First-principles data

* cubic perovskite rubidium manganese fluoride, -2% (001) biaxial strain: CHGNet 0.3.0 (machine-learned potential) strain energy E<sub>s</sub> 5.106 meV/atom, average in-plane normal stress (+ tensile, − compressive) -2.709 GPa
* cadmium chloride (CdCl<sub>2</sub>) [R-3m]: PBE+D3(BJ) ε<sub>s</sub> 7.0
* tantalum niobium selenide (TaNbSe<sub>5</sub>) [Cmcm], at a pressure of 3 GPa: r²SCAN longest Nb–X distance (X = first-shell neighbor) 2.453 Å, relative change in volume ΔV/V<sub>0</sub> -6.684 %
* lutetium tantalate (LuTaO<sub>4</sub>) [Pmn2<sub>1</sub>], cell parameters taken from ScTaO<sub>4</sub>: LDA (remark: doubtful) harmonic mean of the directional hole effective masses 4.133 m₀
* titanium tantalum niobium nitride (TiTaNbN<sub>3</sub>) [Imm2]: LAK calculated band gap 0.00 eV
* GeSiO4 [F-43m], on the lattice of SnSiO4: LDA electron effective mass 0.35 m₀
* scandium indium aluminum nitride (Sc<sub>3</sub>InAlN<sub>5</sub>) [Cm]: GGA-PBEsol lowest zone-center optical phonon frequency (negative if imaginary) 134.6 cm-1, average high-frequency dielectric constant 9.086, polarization-averaged long-wavelength refractive index 3.014
* SnSiC<sub>2</sub> [P-4m2]: LDA calculated band gap 1.08 eV
* GaIn<sub>2</sub>Sb<sub>2</sub>P [Cm]: TPSS (remark: doubtful: it includes the strain energy of another functional's geometry) ΔH<sub>f</sub> -0.12 eV/atom
* Nb<sub>6</sub>CN<sub>2</sub> [P-31m], P-31m ordering, 33% unlike pairs: LAK (remark: doubtful: it includes the strain energy of another functional's geometry) ΔH<sub>f</sub> -0.87 eV/atom
* WCoNiPdSi8 [R3m]: PET-OMat-S (machine-learned potential) second-order elastic constant C<sub>44</sub> 64.15 GPa
* Zn<sub>2</sub>SSe [P3m1], +4.5% (0001) biaxial strain: GLLB-SC calculated band gap 2.46 eV
* hafnium monoboride (HfB) [Fm-3m], cell parameters taken from HfC: revPBE DOS near E<sub>F</sub> (about ±0.2 eV) 0.498 states/eV per atom, average v<sub>F</sub> 7.228 10⁵ m/s
* hexagonal K3Bi [P63/mmc]: LDA bulk elastic modulus 15 GPa
* LaYAl2O6 [Imm2], -4.5% uniaxial strain along [001]: HSE06@PBE calculated band gap 6.07 eV
* gray arsenic [R-3m]: r2SCAN+rVV10 cell volume per atom 21.9 Å3/atom; vs experimental value: volume = 21.30 Å³/atom (4 K, diffraction)